Computed values

Formula  Symmetry  experiment  Theory  Remark  Result
TlBiS$_2$  R$\bar{3}$m, #166  -  GGA-PBEsol  -  heat of formation -0.43 eV/atom
alpha-Li$_2$IrO$_3$  C2/m, #12  highest zone-centre phonon = 640 cm⁻¹ (powder, micro-Raman)  MS2  without LO-TO splitting  highest-frequency Γ mode without LO–TO splitting 627 cm^-1
BaSi2O5  Pnma  formation enthalpy = -2553.1 kJ/mol, or -3.3076 eV/atom (298 K)  GGA-PBE  -  heat of formation -2.92 eV/atom
orthorhombic CuGeO$_3$  -  a = 8.47 Å (295 K, b of the source's Pbmm setting, on the paper's own axes)  r2SCAN+U+rVV10  -  lattice parameter along the a axis 8.215 Å; lattice constant b 2.947 Å; cell parameter along the c axis 4.806 Å
HoMnO$_3$  P6$_3$cm, #185  volume = 12.43 Å³/atom (diffraction)  revTPSS  -  volume per atom 12.2 Å3/atom
Na$_2$Ti$_6$O$_{13}$  C2/m, #12  -  optB86b-vdW  -  lattice parameter along the a axis 15.098 Å; lattice constant b 3.740 Å; cell parameter along the c axis 9.207 Å; lattice parameter β 98.80 degrees
D022 VNi$_3$  -  -  RPBE  -  net magnetization 0.00 μB per atom
rocksalt AgF  Fm$\bar{3}$m, #225  a = 4.936 Å (rock salt, 300 K, powder X-ray diffraction)  RPBE  -  lattice parameter along the a axis 5.165 Å